{"formula": "Cu2Cr4CN", "sg": "Pmm2", "case": "[001] axis strained uniaxially by +0.75%", "xc": "DFT (PBEsol)", "remark": "doubtful", "calculated band gap E_g [eV]": 0.00}
{"formula": "rock salt stannous telluride", "sg": "Fm-3m", "case": "[111] axis strained uniaxially by +1.5%", "experiment": "unstrained SnTe (Fm-3m): band gap = 0.3 eV (0 K)", "xc": "DFT (PBEsol)", "calculated band gap E_g [eV]": 0.00}
{"formula": "Sc4FeCo3", "sg": "P4/mmm", "xc": "DFT (r2SCAN)", "calculated band gap E_g [eV]": 0.00}
{"formula": "CdSnCl6", "sg": "P312", "xc": "hybrid DFT (HSE06)", "calculated band gap E_g [eV]": 2.83}
{"formula": "YLuAl2O6", "sg": "P-3m1", "xc": "hybrid DFT (HSE06)", "calculated band gap E_g [eV]": 5.30}
{"formula": "chalcopyrite silver gallium disulfide", "sg": "I-42d", "case": "+1.6% biaxial (100) strain at constant perpendicular cell length", "experiment": "unstrained AgGaS2 (chalcopyrite, I-42d): band gap = 2.7 eV (298 K)", "xc": "hybrid DFT (HSE06)", "calculated band gap E_g [eV]": 2.18}
{"formula": "orthorhombic Cu2BaSe2", "case": "biaxial ε_∥ = -1.5%, (001) plane", "experiment": "unstrained Cu2BaSe2 (Pnma): band gap = 1.8 eV (powder, 295 K, diffuse reflectance)", "xc": "M06-HF", "calculated band gap E_g [eV]": 6.92}
{"formula": "Sn3Ge12Si", "sg": "R3m", "case": "biaxial ε_∥ = -1.6%, (0001) plane", "xc": "hybrid DFT (HSE06)", "calculated band gap E_g [eV]": 0.00}
{"formula": "CaBi2O4", "sg": "Fd-3m", "xc": "DFT (r2SCAN)", "calculated band gap E_g [eV]": 2.02}
{"formula": "AgAl2S4", "sg": "P-42m", "case": "+0.5% biaxial strain in the (001) plane", "xc": "HISS", "calculated band gap E_g [eV]": 0.00}
{"formula": "RbZn4As3", "sg": "P4/mmm", "experiment": "band gap = 0.58 eV (polycrystal, Arrhenius fit of intrinsic resistivity above 595 K)", "xc": "B1WC", "calculated band gap E_g [eV]": 0.77}
{"formula": "Cd2SnS2Se", "sg": "I4mm", "case": "+1.5% biaxial (110) strain at constant perpendicular cell length", "xc": "hybrid DFT (HSE06)", "calculated band gap E_g [eV]": 0.00}
{"formula": "Pb2Co", "sg": "C2/m", "xc": "DFT (r2SCAN)", "calculated band gap E_g [eV]": 0.00}
{"formula": "Cd3Sn2SeTe4", "sg": "Cm", "xc": "hybrid DFT (HSE06)", "calculated band gap E_g [eV]": 1.21}
{"formula": "ScTiAg4", "sg": "P4/mmm", "xc": "PBEsol+DMFT", "calculated band gap E_g [eV]": 0.00}
{"formula": "C5H5BrNO4Re", "sg": "P-1", "xc": "HSE06+D3(BJ)", "calculated band gap E_g [eV]": 4.13}
{"formula": "Mg2C (magnesium methanide)", "sg": "Fm-3m", "case": "[111] axis strained uniaxially by -2%", "xc": "M06-HF", "calculated band gap E_g [eV]": 5.28}
{"formula": "Sn2MgSe3", "sg": "C2/m", "case": "Immm ordered phase", "xc": "hybrid DFT (HSE06)", "calculated band gap E_g [eV]": 0.43}
{"formula": "MoTiW2Se8", "sg": "P3m1", "xc": "HSE12s", "remark": "doubtful: the gap is so narrow that the bands may be crossed or inverted", "calculated band gap E_g [eV]": 0.13}
{"formula": "C10H10O4S2", "sg": "P-1", "case": "external pressure of 2 GPa", "xc": "HSE06+D3", "calculated band gap E_g [eV]": 3.75}
{"formula": "SnPb7S6Se2", "sg": "P2/m", "case": "biaxial ε_∥ = -1.5%, (100) plane", "xc": "PBE0", "calculated band gap E_g [eV]": 0.96}
{"formula": "2Ha-tantalum(IV) selenide", "case": "[1-100] axis strained uniaxially by +1.2%", "experiment": "unstrained TaSe2 (P63/mmc): band gap = 0 eV (a metal, no gap)", "xc": "r²SCAN+D3(BJ)", "calculated band gap E_g [eV]": 0.00}
{"formula": "In3AlAg6", "sg": "Cm", "xc": "DFT (r2SCAN)", "calculated band gap E_g [eV]": 0.00}
{"formula": "Hg3GeO4", "sg": "P1", "case": "biaxial ε_∥ = +1.5%, (100) plane", "xc": "r²SCAN+rVV10", "calculated band gap E_g [eV]": 2.08}
{"formula": "Bi4SrBaO12", "sg": "C2/m", "xc": "hybrid DFT (HSE06)", "calculated band gap E_g [eV]": 2.71}
{"formula": "C18Br2F10N2S2", "sg": "P21/c", "case": "at 4 GPa", "xc": "r²SCAN+D3(BJ)", "calculated band gap E_g [eV]": 1.90}
{"formula": "Al12MoNb2", "sg": "Cm", "case": "[010] axis strained uniaxially by -1%", "xc": "DFT (PBEsol)", "calculated band gap E_g [eV]": 0.00}
{"formula": "SBr3", "sg": "Cm", "xc": "rev-vdW-DF2", "calculated band gap E_g [eV]": 1.02}
{"formula": "Au5Mn2", "sg": "C2/m", "case": "FM spin arrangement", "xc": "DFT (PBEsol)", "calculated band gap E_g [eV]": 0.00}
{"formula": "SnGe3O8", "sg": "C2/m", "case": "[100] axis strained uniaxially by -2%", "xc": "HSE06@PBE", "calculated band gap E_g [eV]": 3.22}
{"formula": "IrNTe", "sg": "P21/c", "xc": "vdW-DF2", "calculated band gap E_g [eV]": 0.79}
{"formula": "Sn3GeTe4", "sg": "Fmmm", "xc": "TPSSh", "calculated band gap E_g [eV]": 0.20}